PET-MAD-S 1.6 (machine-learned potential) run on Hf2CoN (Cmcm), -2.4% uniaxial strain along [010], other dimensions held (remark: without LO-TO splitting) finished: highest zone-center phonon frequency = 521 cm⁻¹
r²SCAN run on MgSnF6 (Fm-3m, #225), pressure: 4 GPa finished: lattice constant a = 7.764 Å, density = 3.647 g/cm³, mean distance to the nearest neighbour = 1.936 Å, shortest distance from Mg to its first shell of neighbours = 1.934 Å, longest distance from Mg to its first shell of neighbours = 1.934 Å, change in volume = -4.271 %
MACE-MPA-0 (machine-learned potential) run on ScHfRuNi (F-43m) finished: bulk modulus = 152 GPa
mBJ run on monoclinic Ag2CO3, (010) biaxial strain, ε = -0.75% finished: calculated band gap = 1.78 eV [measured: unstrained Ag2CO3 (monoclinic, P21/m): band gap = 2.5 eV]
HSE run on ordered InP0.4As0.6 (Cm, #8), pressure: 1.5 GPa finished: calculated smallest direct gap = 0.894 eV [measured: InP0.4As0.6 (alloy, F-43m): band gap = 0.79 eV (film, 77 K, photoluminescence)]
PET-OMat-S (machine-learned potential) run on Zr2VMoGa2 (P-4m2) finished: formation energy = -0.40 eV per atom
PET-OMat-S (machine-learned potential) run on BaCa3BiTe2Br (Immm) finished: formation energy = -1.49 eV per atom
WC run on MgTiIrAl (F-43m, #216), (001) biaxial strain, ε = +1.6% finished: calculated smallest direct gap = 1.223 eV
r²SCAN run on Ti3NiPd2Ge3 (Amm2, #38), +4.5% uniaxial strain parallel to [100] finished: longest distance from Pd to its first shell of neighbours = 3.088 Å, mean transverse strain = -1.408 %
PET-MAD-S 1.6 (machine-learned potential) run on Sc5AgSe8 (F-43m, #216) finished: volume = 25.4 Å³ per atom
rVV10 run on BiSb3Se6 (Pm, #6) finished: bulk modulus = 38 GPa
PET-OMat-S (machine-learned potential) run on TiVGe (I4/mmm, #139) (remark: without LO-TO splitting) finished: highest zone-center phonon frequency = 314 cm⁻¹
r²SCAN run on SrCaSb (I4/mmm, #139) finished: hole mass (harmonic mean over directions) = 1.497 m_e
GGA-PBEsol run on RbAgBr2 (P4/nmm, #129) (remark: doubtful: the cell is unstable against strain in DFT) finished: elastic constant C11 = 15.84 GPa, elastic constant C12 = 28.53 GPa, elastic constant C13 = 10.00 GPa, elastic constant C33 = 32.91 GPa, elastic constant C44 = 3.16 GPa
N12-SX run on RhIn2 (P4/mmm, #123) finished: density of states within about 0.2 eV of the Fermi level = 0.364 states/eV per atom, mean Fermi velocity = 9.612 10⁵ m/s
MACE-MPA-0 (machine-learned potential) run on YNi4Sn (Cmmm) finished: bulk modulus = 128 GPa